DFT results

defect chalcopyrite manganese gallium selenide was studied in r2SCAN linear response, where its θ$_{CW}$ (linear response) equals -40 K. Measurements on it find a Curie-Weiss temperature of -23 K (give or take 2, by magnetic susceptibility, on a powder).
TlAs (space group No. 12) was studied in r2SCAN+rVV10, where its net magnetic moment μ equals 0.0 Bohr magnetons per atom.